[DFT-r2SCAN] B3 BeS: depth of absorption at 30.4 nm by TDDFT = 265.6 nm, depth of absorption at 58.4 nm by TDDFT = 11.1 nm, reflectance at 30.4 nm by TDDFT = 0.37 %, reflectance at 58.4 nm by TDDFT = 22.3 %, depth of absorption at 30.4 nm over that at 58.4 nm = 23.9
[DFT-r2SCAN] BaLa2ZnTe4S [I4/mcm]: density = 5.95 g/cm³, energy above competing phases = 124 meV/atom, cohesive energy = 4.25 eV/atom
[DFT-r2SCAN] zinc-blende SiC, temperature: 300, carriers: electrons, doping: 19: mobility of electrons at 300 K by AMSET along the second-best axis = 2988 cm²/(V s), share of polar phonons in the pure crystal's scattering of electrons at 300 K = 53 %, rate at which polar phonons scatter electrons in the pure crystal at 300 K = 1.1 per ps, mobility with 10¹⁹ electrons per cm³ at 300 K by AMSET = 308 cm²/(V s), conductivity with 10¹⁹ electrons per cm³ at 300 K by AMSET = 493 S/cm, peak power factor with electrons at 300 K by AMSET along the best axis = 32.1 μW/(cm K²)
[r²SCAN with the coupling to phonons] Zr6TiN6H2 [R-3m]: Sommerfeld coefficient γ in r2SCAN = 19.08 mJ/(mol K²)
[DFT-HSE06] 4H-ZnS [P63mc]: computed least direct gap = 3.41 eV [expt.: band gap = 3.85 eV (4H)]
[Boltzmann equation in PET-MAD, on a structure that the potential relaxed and DFT didn't] RbAlTe2 [C2/c], temperature: 300: share of the lattice thermal conductivity that is tunnelling between modes at 300 K by the Boltzmann equation in a learned potential = 42.33 %, share of the heat-carrying phonons' scattering that is by four-phonon collisions at 300 K by the Boltzmann equation in a learned potential = 17.5 %, free path beyond which half of the heat is carried at 300 K by the Boltzmann equation in a learned potential = 4.2 nm, lattice thermal conductivity along a at 300 K by the Boltzmann equation in a learned potential = 0.39 W/(m K), lattice thermal conductivity along b at 300 K by the Boltzmann equation in a learned potential = 0.40 W/(m K), lattice thermal conductivity along c at 300 K by the Boltzmann equation in a learned potential = 0.22 W/(m K)
[DFT-r2SCAN] Li3Ru4O8 [R3m]: largest atomic moment = 0.96 μB, magnetisation = 0.40 T, size of the spin polarisation at Fermi level = 100 %, lead of parallel spins over the best other order = 6.7 meV per magnetic atom
[r²SCAN+rVV10] V2O5 [P4]: volume = 12.1 Å³/atom [expt.: V2O5 (Pmmn): volume = 12.91 Å³/atom (diffraction)]
[DFT-PBEsol] BaSrZnMoO6 [F-43m]: volume = 12.7 Å³/atom
[DFT-r2SCAN] Gd2CuTiO6 [P21/m]: lowest optical vibration at Γ = 75 cm⁻¹
[DFT-r2SCAN] Sc2TlC [P6_3/mmc]: volume = 18.6 Å³/atom
[HSE06+D3] Cs2KSb [P6_3/mmc]: volume = 46.6 Å³/atom
[DFT-r2SCAN] Zr4B2BiS [P-6m2]: formation energy = -1.02 eV/atom
[G0W0 with spin-orbit coupling] Lu4C3 [I-43d]: computed band gap = 1.11 eV
[phonons alone in r²SCAN, at 300 K] TaNb [Pm-3m]: mean free path of electrons at 300 K in r2SCAN = 2.9 nm
[HSEsol] Sb4BO6(BO3) [P2_1] (remark: without LO-TO splitting): highest zone-center phonon = 1443 cm-1
[DFT-HSE06] Sr3GeO [Pnma], carriers: both: least vertical distance from the electrons' band to the next, near its edge, in HSE06 = 0.01 eV, least vertical distance from the electrons' band to the next, near its edge, in HSE06, up to 5 eV = 0.01 eV, hole mass in HSE06, in the lightest direction = 0.29 mₑ, hole mass in HSE06, in the heaviest direction = 0.32 mₑ, density-of-states mass of the holes in HSE06 = 0.38 mₑ, assured density-of-states mass of the holes in HSE06 = 0.38 mₑ
[Boltzmann equation in PET-MAD, on a structure that the potential relaxed and DFT didn't] Sr2ZnN2 [I4/mmm], temperature: 300: share of the lattice thermal conductivity that is tunnelling between modes at 300 K by the Boltzmann equation in a learned potential = 3.48 %, share of the heat-carrying phonons' scattering that is by four-phonon collisions at 300 K by the Boltzmann equation in a learned potential = 6.6 %, free path beyond which half of the heat is carried at 300 K by the Boltzmann equation in a learned potential = 17.3 nm, lattice thermal conductivity along a at 300 K by the Boltzmann equation in a learned potential = 5.44 W/(m K), lattice thermal conductivity along b at 300 K by the Boltzmann equation in a learned potential = 5.44 W/(m K), lattice thermal conductivity along c at 300 K by the Boltzmann equation in a learned potential = 6.16 W/(m K)
[DFT-r2SCAN] Ni2BeSi [Fm-3m]: magnetic moment = 0.00 μB/atom
[DFT-HSE06] MgIn2GeN4 [I-4]: complexity factor of the holes in HSE06 = 3.3, hole mass in HSE06, in the lightest direction = 1.15 mₑ, hole mass in HSE06, in the heaviest direction = 1.38 mₑ, least vertical distance from the holes' band to the next, near its edge, in HSE06 = 0.01 eV, assured complexity factor of the holes in HSE06 = 3.3, assured density-of-states mass of the holes in HSE06 = 2.88 mₑ
[DFT-r2SCAN] TiMn20Si7 [R-3]: largest atomic moment = 3.09 μB, magnetisation = 0.15 T, size of the spin polarisation at Fermi level = 100 %
[DFT-r2SCAN] thortveitite (Sc2Si2O7), temperature: 300: lattice thermal conductivity in its best direction at 300 K by the Boltzmann equation in r2SCAN = 10.79 W/(m K), mean lattice thermal conductivity with one isotope of each element at 300 K by the Boltzmann equation in r2SCAN = 9.78 W/(m K), share of the heat-carrying phonons' scattering that is by four-phonon collisions at 300 K by the Boltzmann equation in r2SCAN = 14.5 %, free path beyond which half of the heat is carried at 300 K by the Boltzmann equation in r2SCAN = 42.4 nm, lattice thermal conductivity along a at 300 K by the Boltzmann equation in r2SCAN = 9.96 W/(m K), lattice thermal conductivity along b at 300 K by the Boltzmann equation in r2SCAN = 8.55 W/(m K) [expt.: thermal conductivity = 9.3 W/(m K) (polycrystal, 295 K, steady-state thermoreflectance)]
[DFT-r2SCAN] Li2Ba3Fe4As6 [C2/m]: volume = 22.3 Å³/atom
[DFT-r2SCAN] CdZn2InO4 [I-42m]: volume = 14.1 Å³/atom